r²SCAN gives a neutral selenium-site vacancy (site 1 of 2) in InGaAl2Se6 (R3, No. 146) (30 atoms per supercell) a mean outward shift of the defect site's first shell of neighbours of -0.022 Å and a largest shift of a host atom of 1.306 Å.
PET-OMat-S (machine-learned potential) gives a (010)-oriented Ga3Sb2P surface (Imm2, No. 44) (12.5 Å thick film) a surface energy of 0.44 J/m2.
PBE+D3(BJ) predicts that phosphorus incorporated on the tellurium sublattice in Mo2SSe2Te (P3m1, No. 156) (1 out of 4) has a lattice constant a of 3.284 Å, a lattice constant c of 12.59 Å, a mean distance from the doped site to its 3 nearest neighbours of 2.450 Å and a change in volume per atom of -2.072 %.
LDA predicts that a neutral nickel-site vacancy (6-fold site) in ZrNi5 (F-43m, No. 216) (zirconium-rich, 24 atoms/cell) has a defect formation energy of 1.36 eV.
GGA-PBE gives a neutral oxygen-site vacancy (site 5 of 5) in Ba3AlNbO7 (I4mm, No. 107) (24 atoms per supercell) a calculated widest gap near the Fermi level of 0.743 eV and a calculated gap between filled and empty levels of 0.000 eV.
r²SCAN predicts that a (110) film of W (around 13 angstroms thick, outermost tungsten swapped out for silver) has a work function of 4.47 eV.
HSE06 gives GeS (R3m, No. 160) (remark: doubtful) a calculated band gap of 0.86 eV. Measurements on GeS (orthorhombic layered, Pnma) find a band gap of 1.69 eV (80 K, optical absorption).
GGA-PBEsol predicts that a neutral Fe vacancy in BaFe2Al9 (P6/mmm) (24-atom cell) has a density of states within about 0.4 eV of the Fermi level of 0.416 states/eV per atom.